Rh5Ag3 (space group Pmm2) was studied in AM05 (remark: doubtful: it includes the strain energy of another functional's geometry), where its energy of formation equals 0.31 eV per atom.
TiRuPtAl (space group I-4m2) was studied in DFT-r2SCAN, where its energy of formation equals -0.99 eV per atom.
Ge4SSeTe2 (space group #82) was studied in DFT-r2SCAN, where its energy of formation equals 0.17 eV per atom.
MgAs<sub>2</sub>O<sub>6</sub> (space group P-31m) was studied in DFT-HSE06, where its energy of formation equals -1.71 eV per atom.
Within WC, LaCoIn4 (space group Cmcm) (remark: doubtful: it includes the strain energy of another functional's geometry) is found to have an energy of formation of -0.31 eV per atom.
ordered Ga<sub>0.5</sub>Al<sub>0.5</sub>Se (space group I4/mcm) was studied in MACE-MPA-0 (machine-learned potential), where its energy of formation equals -0.62 eV per atom.
Within r²SCAN-L, Be<sub>8</sub>HfNb<sub>3</sub> (space group Fmmm) (remark: doubtful: it includes the strain energy of another functional's geometry) is found to have an energy of formation of -0.21 eV per atom.
Experiment gives WO2 (P21/c) a formation enthalpy of -589.5 kJ/mol, or -2.037 eV/atom (298.15 K). rutile tungsten(IV) oxide was studied in DFT-HSE06 (remark: doubtful: it includes the strain energy of another functional's geometry), where its energy of formation equals -1.80 eV per atom.
Within DFT-r2SCAN, Cu<sub>2</sub>SnS<sub>2</sub>Te (space group Imm2) is found to have an energy of formation of -0.32 eV per atom.
Ni2SnCuIn2 (space group P3m1) was studied in MACE-MPA-0 (machine-learned potential), where its energy of formation equals 0.06 eV per atom.
Within vdW-DF-cx, HfTi2S6 (space group C2/m) (remark: doubtful: it includes the strain energy of another functional's geometry) is found to have an energy of formation of -1.73 eV per atom.
NbVRh<sub>6</sub> (space group P-6m2) was studied in DFT (LDA) (remark: doubtful: it includes the strain energy of another functional's geometry), where its energy of formation equals -0.46 eV per atom.
IrCu6 (space group R-3m) was studied in BEEF-vdW, where its energy of formation equals 0.09 eV per atom.
Within DFT (LDA), Sc2In2As3F3 (space group C2) (remark: doubtful: it includes the strain energy of another functional's geometry) is found to have an energy of formation of -1.74 eV per atom.
Measurements on ZrIn2 (I41/amd) find a formation enthalpy of -114.6 kJ/mol (298 K, drop solution calorimetry in liquid aluminium). ZrIn<sub>2</sub> (space group I4<sub>1</sub>/amd) was studied in DFT-r2SCAN, where its energy of formation equals -0.40 eV per atom.
Within DFT (LDA), Pd<sub>3</sub>Cu<sub>2</sub>In<sub>2</sub> (space group C2/m) (remark: doubtful: it includes the strain energy of another functional's geometry) is found to have an energy of formation of -0.33 eV per atom.
Within DFT-r2SCAN, strontium yttrium ruthenate (space group C2/m) is found to have an energy of formation of -2.77 eV per atom.
Within MACE-MPA-0 (machine-learned potential), Ta<sub>3</sub>PtS<sub>4</sub>Te<sub>4</sub> (space group R3m) is found to have an energy of formation of -0.60 eV per atom.
PbTa<sub>7</sub>O<sub>9</sub> (space group P4/mmm) was studied in DFT-PBEsol, where its energy of formation equals -2.09 eV per atom.
Within MACE-MPA-0 (machine-learned potential), ordered Sn<sub>0.25</sub>Ge<sub>0.75</sub>O<sub>2</sub> (space group C2/m) is found to have an energy of formation of -1.76 eV per atom.
Within DFT-r2SCAN, La2PbHfO6 (space group R3) is found to have an energy of formation of -3.26 eV per atom.
Within DFT-r2SCAN, VCoCd<sub>2</sub> (space group P4/mmm) is found to have an energy of formation of 0.31 eV per atom.
Bi<sub>3</sub>Se<sub>3</sub>O<sub>2</sub> (space group I4/mmm) was studied in r²SCAN+D3(BJ), where its energy of formation equals -0.80 eV per atom.
Within SevenNet-0 (machine-learned potential), Hf<sub>3</sub>NbAl<sub>12</sub> (space group Im-3m) is found to have an energy of formation of -0.45 eV per atom.